Simulation summary

Formula  Space group  Case  Functional  Remark  Cell volume per atom [A^3/atom]  experiment
ordered Si0.5Sn0.5  P-6m2  +1% (0001) biaxial strain  DFT (r2SCAN)  -  27.6  -
AgPt2Nb  P4/mmm  -  mBEEF  -  16.0  -
WMoS2Se2  Cm  -  GFN1-xTB (tight binding)  doubtful: it relaxed to a cell whose proportions differ from the given one's by over 8%  18.1  -
La2Ag3AuSi4  C222  at 3 GPa  HSE12  -  19.1  -
MoZr3  Immm  -  DFT (r2SCAN)  -  21.1  -
BAsO4  F-43m  -  WC  -  15.9  BAsO4 (P3121): volume 10.25 Å³/atom (diffraction)
SnSi2  I-4m2  at 6 GPa  DFT (LDA)  -  22.6  -
AlGa3PAs3  Pmm2  +1.5% (001) biaxial strain  optB86b-vdW  -  22.9  -
TiNH  F-43m  -  MACE-MPA-0 (machine-learned potential)  -  8.1  -
Sn2CdI6  C2/m  -  r2SCAN+rVV10  -  39.3  -
SnNbTiC  P-6m2  -  MS2  -  15.0  -
Ga2In3As4Sb  R3m  pressure: 1.5 GPa  optPBE-vdW  -  28.1  -
Cu2Au3V  P4/mmm  -  HISS+SOC  not the ground state; doubtful  14.9  -
Cu3Ca2  Immm  -  PET-OMat-S (machine-learned potential)  -  20.1  -
Ti2HfS6  P-31m  -0.5% (0001) biaxial strain  PET-MAD-S 1.6+D3(BJ) (machine-learned potential)  -  19.9  -
TiLi2O3  Cmmm  -  DFT (r2SCAN)  -  9.2  TiLi2O3 (C2/c): volume 8.86 Å³/atom (diffraction)